DFT-r2SCAN predicts that LaGeBO5 stillwellite (P3_1, no. 144) has a volume of 12.2 Å3/atom. Measurements on it find a volume of 12.23 Å³/atom (diffraction).
r2SCAN+rVV10 gives CoP (Pnma, no. 62) a volume of 11.2 Å3/atom. In the lab, it shows a volume of 11.66 Å³/atom (diffraction).
DFT-r2SCAN gives Pd72GeSi23 (P1, no. 1) a volume of 14.5 Å3/atom.
DFT-r2SCAN gives Hf2TaC2 (C2/c, no. 15) a volume of 14.3 Å3/atom.
DFT-HSE06 predicts that LiMg2AlSe4 (I-42m, no. 121) has a volume of 24.9 Å3/atom.
r2SCAN+rVV10 predicts that Ag2GeTeS2 (Cmc2_1, no. 36) has a volume of 24.8 Å3/atom.
DFT-r2SCAN gives ScAl2CON (P6_3mc, no. 186) a volume of 11.2 Å3/atom.
DFT-r2SCAN gives Ta2B (I4/mcm) a volume of 13.6 Å3/atom. When it is measured, the volume is 13.56 Å³/atom (diffraction).
DFT (LDA) predicts that Sc8ZrN6 (R-3, no. 148) has a volume of 13.5 Å3/atom.
r2SCAN+rVV10 gives CaRhSb (Pnma, no. 62) a volume of 21.4 Å3/atom.
DFT-r2SCAN gives KLiSmTaO5 (P4/nmm, no. 129) a volume of 13.6 Å3/atom.
r2SCANh gives PbMg15W8O40 (Cm, no. 8) a volume of 12.2 Å3/atom.